DFT results

Crystal & Symmetry & Case & observed & Functional & Remark & Volume [Å³/atom] \\
\hline
Ni$_2$CoPtSi$_8$ & R3m, no. 160 & at 6 GPa & - & PBEsol & - & 13.1 \\
ZnHgSeTe & P3m1, no. 156 & - & - & r2SCAN & - & 28.9 \\
PdMoTe4 & P2/m & - & - & r2SCAN+rVV10 & - & 25.7 \\
Sb$_2$S$_3$ (antimony trisulfide) & R$\bar{3}$m, no. 166 & - & Sb2S3 (Pnma): volume 24.33 Å³/atom (225 K, diffraction) & LDA & - & 22.7 \\
PtCs$_2$Si$_2$ & P$\bar{3}$m1, no. 164 & - & - & MS2 & - & 44.4 \\
CuNiCo & P3m1, no. 156 & (10$\bar{1}$0) plane strained biaxially by -0.75% & - & PET-OMat-S (machine-learned potential) & - & 11.0 \\
CaRuO$_3$ (calcium ruthenium trioxide) & I4/mcm, no. 140 & - & CaRuO3 (Pnma): volume 11.29 Å³/atom (diffraction) & PBE & - & 11.7 \\
AsNbO4 & Pnna & - & - & PBEsol & - & 13.3 \\
CdCo2O3 & I-4m2 & - & - & PBE & not the ground state & 13.3 \\
TiNbN2 & Imma & - & - & PBEsol & - & 9.9 \\
SrGeN2 & P4/nmm & - & - & AM05 & - & 14.2 \\
Pb$_5$Cl$_2$Br$_8$ & P4/n, no. 85 & - & - & PBE & - & 32.1 \\
Al$_2$PBr & R$\bar{3}$m, no. 166 & at 2 GPa & - & PET-OMat-S (machine-learned potential) & - & 20.1 \\
GaIn$_3$PAs$_3$ & Pmm2, no. 25 & - & - & MACE-MPA-0 (machine-learned potential) & - & 27.4 \\
Hg4SSe3 & P3m1 & - & - & r2SCAN & doubtful & 28.8 \\
V$_2$Ti$_6$Cs$_2$O$_{17}$ & C2/m, no. 12 & - & - & PBE+U & - & 14.4 \\
CoRu$_4$ & P$\bar{3}$m1, no. 164 & - & - & PBE & - & 13.3 \\
Si7C3Ge4 & Imm2 & - & - & PET-OMAD-S (machine-learned potential) & - & 15.8 \\
CuIr & P$\bar{6}$m2, no. 187 & (0001) plane strained biaxially by +0.75% & - & r2SCAN & - & 13.4 \\
hexagonal cadmium selenide & - & (0001) plane strained biaxially by +0.75% & unstrained CdSe (P63mc): volume 28.05 Å³/atom (diffraction) & PBE & - & 30.0 \\
MoWNb$_2$O$_8$ & C2/m, no. 12 & - & - & PBE & - & 11.6 \\
Ru2Si & Pnma & +1% biaxial strain in the (100) plane & - & PET-OMat-S (machine-learned potential) & - & 13.4 \\
cassiterite (tin dioxide) & - & - & volume 11.92 Å³/atom (diffraction) & PBE & - & 12.6 \\
In$_2$GaAlSe$_6$ & P$\bar{6}$m2 & - & - & PBEsol & - & 24.3 \\
AuLi$_3$Br$_4$ & I4/mmm, no. 139 & - & - & PBE & - & 22.7 \\
fcc tungsten & - & - & W (Im-3m): volume 15.85 Å³/atom (298 K, diffraction) & SCAN & - & 15.7 \\
Ga$_4$PAs$_3$ & Amm2, no. 38 & (001) plane strained biaxially by -1.5% & - & r2SCAN & - & 21.7 \\
Al$_2$NP & R3m, no. 160 & - & - & MACE-MPA-0+D3(BJ) (machine-learned potential) & - & 14.7 \\
WNbO$_4$ & Cmmm, no. 65 & (001) plane strained biaxially by +2.4% & - & PBE & - & 12.0 \\
In$_4$P$_2$AsSb & Amm2, no. 38 & - & - & PET-OMat-S (machine-learned potential) & - & 29.7 \\
Ga$_6$AsSb$_5$ & Cm, no. 8 & (001) plane strained biaxially by +1% & - & PBEsol & - & 27.9 \\
cubic BaTiO3 & Pm-3m & +2% biaxial strain in the (001) plane & unstrained BaTiO3 (Pm-3m): volume 12.86 Å³/atom (diffraction) & WC & - & 13.0 \\